First-principles data

## Ca4SbSe2Cl (I4/mmm, No. 139)
MACE-MPA-0 (machine-learned potential) results
C44: 21.03 GPa
VRH Poisson's ratio: 0.221
v_L (polycrystal): 4.599 km/s
isotropic aggregate V_S: 2.751 km/s
θ_D from the mean sound velocity: 297.6 K

## Na3P (sodium phosphide) (Pm-3m, No. 221)
PBEsol results
C44: 2.45 GPa
VRH Poisson's ratio: 0.297
v_L (polycrystal): 4.737 km/s
isotropic aggregate V_S: 2.545 km/s
θ_D from the mean sound velocity: 245.9 K

## Sc5SnTe4 (I4/m, No. 87)
PET-OMat-S (machine-learned potential) results
C44: 15.71 GPa
VRH Poisson's ratio: 0.300
v_L (polycrystal): 4.184 km/s
isotropic aggregate V_S: 2.236 km/s
θ_D from the mean sound velocity: 251.8 K

## Ni2AgSb (P4/mmm, No. 123)
PET-OMat-S (machine-learned potential) results
C44: 51.05 GPa
VRH Poisson's ratio: 0.383
v_L (polycrystal): 4.151 km/s
isotropic aggregate V_S: 1.807 km/s
θ_D from the mean sound velocity: 246.6 K

## Zr3MoCo2Cu2 (P4mm, No. 99)
SevenNet-l3i5 (machine-learned potential) results
remark: doubtful: it relaxed to a cell whose proportions differ from the given one's by over 8%
C44: 56.18 GPa
VRH Poisson's ratio: 0.380
v_L (polycrystal): 4.665 km/s
isotropic aggregate V_S: 2.055 km/s
θ_D from the mean sound velocity: 274.4 K

## CoPtF6 (P-31c, No. 163)
PBEsol results
C44: 51.56 GPa
maximum spin magnetic moment on a single atom: 2.581 Bohr magnetons
VRH Poisson's ratio: 0.297
v_L (polycrystal): 4.161 km/s
isotropic aggregate V_S: 2.236 km/s
θ_D from the mean sound velocity: 327.1 K

## Sc2InTe (R-3m)
MACE-MPA-0 (machine-learned potential) results
C44: 53.74 GPa
VRH Poisson's ratio: 0.287
v_L (polycrystal): 4.150 km/s
isotropic aggregate V_S: 2.267 km/s
θ_D from the mean sound velocity: 257.6 K

## La2Y2O4I3Br (I4mm, No. 107)
MACE-MPA-0+D3(BJ) (machine-learned potential) results
C44: 16.78 GPa
VRH Poisson's ratio: 0.206

## V9Cr4 (R-3m, No. 166)
PET-OMat-S (machine-learned potential) results
C44: 41.40 GPa
VRH Poisson's ratio: 0.373
v_L (polycrystal): 6.127 km/s
isotropic aggregate V_S: 2.754 km/s
θ_D from the mean sound velocity: 390.9 K

## Ba2TaSnO6 (P4/mmm)
MACE-MPA-0 (machine-learned potential) results
C44: 66.93 GPa
VRH Poisson's ratio: 0.210
v_L (polycrystal): 5.131 km/s
isotropic aggregate V_S: 3.109 km/s
θ_D from the mean sound velocity: 414.4 K

## Zr4NiGaN2 (P-6m2, No. 187)
PET-OMat-S (machine-learned potential) results
C44: 73.30 GPa
VRH Poisson's ratio: 0.291
v_L (polycrystal): 5.879 km/s
isotropic aggregate V_S: 3.189 km/s
θ_D from the mean sound velocity: 424.3 K

## wurtzite mercuric telluride
WC results
C44: 11.20 GPa
VRH Poisson's ratio: 0.354
v_L (polycrystal): 2.750 km/s
isotropic aggregate V_S: 1.307 km/s
θ_D from the mean sound velocity: 134.2 K
observed: HgTe (F-43m): Poisson's ratio = 0.344 (isotropic average of measured elastic constants), longitudinal speed of sound = 2.76 km/s (298 K), Debye temperature = 141.5 K